Cs₂O₈PbSe₂ [R3̄m] was studied in HSE06, where its calculated band gap equals 5.18 eV.
Within LDA, Cd₂Mg₃O₆Zn [Amm2] is found to have a CBM effective mass of 0.24 mₑ.
K2CdPbO4 [P2/m] was studied in r2SCAN, where its hole effective mass (harmonic mean over directions) equals 1.431 mₑ.
Within PET-OMat-S+D3(BJ) (machine-learned potential), As₄Ga₄InP [R3m] (at a pressure of 3 GPa) (remark: without LO-TO splitting) is found to have a highest optical phonon frequency at Γ of 371 cm-1.
CdO₄Zn₃ [P4̄m2] was studied in r2SCAN (remark: without LO-TO splitting), where its highest optical phonon frequency at Γ equals 539 cm-1.
Within r2SCAN+rVV10, Fe₂LaO₉RuSr₂ [P3̄m1] (remark: doubtful: it includes the strain energy of another functional's geometry) is found to have a ΔH_mix relative to Sr₂LaFe₃O₉ (P3̄m1) and Sr₂LaRu₃O₉ (P3̄m1) of -26.26 meV atom⁻¹.
Pt₃SSe₄Te [Cm] was studied in HSE06+D3(BJ), where its calculated band gap equals 0.00 eV.
CuMgP [F4̄3m] was studied in PBEsol+D3(BJ), where its calculated band gap equals 0.79 eV.
AlNi [P6/mmm] was studied in MACE-MPA-0 (machine-learned potential), where its cell volume per atom equals 14.2 Å^3/atom. As measured, AlNi (Pm-3m) has a volume of 11.96 Å³/atom (diffraction).
GeHf [Fm3̄m] was studied in LDA, where its density of states N(E) averaged over approximately EF ± 0.2 eV equals 0.256 states/eV per atom and its ⟨vF⟩ equals 4.956 10⁵ m/s.
MgS₅Zn₄ [I4̄] was studied in mTASK, where its CBM effective mass equals 0.28 mₑ.
rocksalt OZn [Fm3̄m] (uniaxial strain ε = -1.5% along [111]) was studied in PBEsol+D4, where its frequency of the lowest Γ-point optical mode (negative values denote imaginary frequencies) equals 243.7 cm-1, its mean electronic dielectric constant ε∞ equals 5.377, its isotropically averaged refractive index n(λ → ∞) equals 2.319 and its birefringence Δn (ne − no) equals -0.014. Experiment gives unstrained OZn (P63mc) a refractive index of 2.029 (at 589 nm). Experiment gives unstrained OZn (wurtzite, P63mc) an electronic permittivity of 3.73 (300 K, square of refractive index). Experiment gives unstrained OZn (zincite, P63mc) a size of the birefringence of 0.016 (at 589 nm, uniaxial positive).
Within PBEsol, Cd₃Te₄Zn [Amm2] (remark: without LO-TO splitting) is found to have a highest optical phonon frequency at Γ of 165 cm-1.
B₂CaO₄ [Cccm] was studied in r2SCAN, where its cell volume per atom equals 9.6 Å^3/atom. Experiment gives B2CaO4 (Pccn) a volume of 10.35 Å³/atom (diffraction).
Within rev-vdW-DF2, AlTa₂Zn [Amm2] (+3% (001) biaxial strain) is found to have a density of states N(E) averaged over approximately EF ± 0.2 eV of 0.492 states/eV per atom and a ⟨vF⟩ of 3.751 10⁵ m/s.
Within PBEsol, C₈Ge₃Mo₂Ti₃ [P3m1] is found to have a bulk modulus B of 186 GPa.